Simulation summary

r2SCAN+D3(BJ) predicts that rhombohedral CaS$_{2}$C$_{2}$O$_{6}$F$_{6}$ (#148) (+1.2% biaxial strain in the (0001) plane) (remark: doubtful) has an orientationally averaged effective hole mass (harmonic average) of 6.047 m_e. HSE06+D3(BJ) predicts that triclinic C$_{3}$I$_{6}$ (#2) (remark: doubtful) has an orientationally averaged effective hole mass (harmonic average) of 1.119 m_e. HSE06 predicts that BaSrPb2Zn2N4 (Amm2) has a calculated lowest direct band-gap energy E$_{dir}$ of 1.017 eV. HSE06 predicts that 15R-SiC (+0.8% uniaxial strain along [1-100]) has a calculated band gap of 2.8 eV. When unstrained SiC (15R, R3m) is measured, the band gap is 3.0 eV (indirect). evGW0@r2SCAN predicts that tetragonal CdPb$_{6}$Te$_{7}$ (#139) has a calculated band gap of 1.0 eV. HSE06 gives Au4Ag4Ge (I4/mmm) (on the lattice of Au4Ag4Sn) an electronic DOS in a window of about ±0.2 eV centered on the Fermi energy of 0.248 states/eV per atom. PET-OMat-S (machine-learned potential) predicts that Co2GaGe (Fm-3m) (+1.5% uniaxial strain along [111]) has an atomic volume of 12 Å³/atom. PBEsol predicts that In7As4Sb3 (R3) has a formation energy per atom of -0.1 eV atom⁻¹. r2SCAN-L predicts that cubic Co (#225) has an atomic volume of 11 Å³/atom. As measured, it has a volume of 11.13 Å³/atom (291 K, diffraction). PBEsol gives orthorhombic CoAl$_{3}$ (#71) an electronic DOS in a window of about ±0.2 eV centered on the Fermi energy of 0.366 states/eV per atom and an average v$_{F}$ of 6.507 10⁵ m/s. MACE-MPA-0 (machine-learned potential) gives tetragonal PtMoNb$_{2}$ (#123) a formation energy per atom of -0.3 eV atom⁻¹. MACE-MPA-0 (machine-learned potential) gives MgCd2Te3 (Cc) (-0.5% uniaxial strain along [010]) a ΔE vs. the undeformed cell of 0.095 meV/atom and a uniaxial stress σ (positive in tension) of -0.168 GPa. rVV10 gives monoclinic CH$_{3}$F (#14) (at 4 GPa) (remark: doubtful: the cells may differ in a second way, such as a distortion that only some of them made, so their differences needn't come from the stated change) a calculated lowest direct band-gap energy E$_{dir}$ of 6.799 eV. PBEsol predicts that rhombohedral AlFe$_{4}$VSi$_{2}$ (#160) (R3m order with 50% unlike pairs) has an atomic volume of 11 Å³/atom. HSE06 predicts that trigonal NiPt$_{2}$Zr$_{3}$Ge$_{3}$ (#156) has a lattice constant a of 4.284 Å, a c of 10.49 Å, a mass per unit volume of 9.367 g/cm³, an avg. NN distance r$_{NN}$ of 2.584 Å, a shortest center-to-vertex distance in the Pt coordination polyhedron of 2.632 Å and a distance from platinum to the furthest atom in its first coordination sphere of 2.685 Å. HSE06 predicts that gamma-Mg$_{2}$GeO$_{4}$ (at 5 GPa) has an atomic volume of 10 Å³/atom. When Mg2GeO4 (Fd-3m) at ambient pressure is measured, the volume is 10.01 Å³/atom (diffraction). PET-OMAD-S (machine-learned potential) gives Nb6W (R-3) an atomic volume of 17 Å³/atom. PBEsol predicts that rhombohedral InCuSe$_{2}$ (#166) (+3% biaxial strain in the (0001) plane) has an atomic volume of 20 Å³/atom. Measurements on unstrained InCuSe2 (I-42d) find a volume of 24.26 Å³/atom (diffraction). TPSS gives monoclinic AsSbSeTe$_{2}$ (#5) a calculated band gap of 0.2 eV. SevenNet-l3i5 (machine-learned potential) gives orthorhombic InAuSr (#62) an atomic volume of 27 Å³/atom. HSE06 predicts that tetragonal MnNa$_{2}$SiSe$_{4}$ (#81) (+0.5% biaxial strain in the (100) plane) has a calculated band gap of 2.9 eV. TM predicts that triclinic C$_{13}$H$_{6}$Te$_{12}$ (#2) has an electronic DOS in a window of about ±0.4 eV centered on the Fermi energy of 0.111 states/eV per atom. LDA predicts that tetragonal SnMnGe (#107) (spins up-down-up-down) (remark: doubtful) has an electronic DOS in a window of about ±0.4 eV centered on the Fermi energy of 0.685 states/eV per atom and an energy relative to the ferromagnetically initialized state of -11.88 meV per Mn atom. r2SCAN predicts that trigonal Ni$_{2}$CoNb$_{3}$Si$_{3}$ (#156) (+1% biaxial strain in the (0001) plane, other dimensions held) has an avg. NN distance r$_{NN}$ of 2.387 Å, a shortest center-to-vertex distance in the Co coordination polyhedron of 2.347 Å and a distance from cobalt to the furthest atom in its first coordination sphere of 2.484 Å.